compound  symmetry  system  expt.  method  remark  result
monoclinic CaCoO₆Si₂  C2/c, no. 15  -2% uniaxial strain along [010]  -  PBEsol  -  magnetic moment 0.30 Bohr magnetons per atom
monoclinic O₈SiTi₃  C2/m, no. 12  on the lattice of Sn3SiO8  -  r2SCAN  -  directional harmonic mean hole mass ⟨1/mh*⟩⁻¹ 2.100 m0
InN  -  +0.8% uniaxial strain along [0001]  unstrained InN (P63mc): volume = 15.39 Å³/atom (diffraction)  WC  -  volume 15.9 Å^3/atom
Cl₂Pb  -  sheet  -  PBEsol  -  me* 0.41 m0
trigonal O  P3₂21, no. 154  -  -  rev-vdW-DF2  -  calculated direct gap Eg,dir 3.501 eV
MoTiC2  P3m1  -  -  PBE  -  calculated band gap Eg 0.00 eV
Heusler Co₂GaMn  Fm3̄m, no. 225  -1.5% uniaxial strain along [110]  -  PBE  -  volume 11.6 Å^3/atom
tetragonal K₂NbO₆Ta  P4/mmm, no. 123  -  -  r2SCAN  doubtful: it includes the strain energy of another functional's geometry  formation energy per atom -2.85 eV atom⁻¹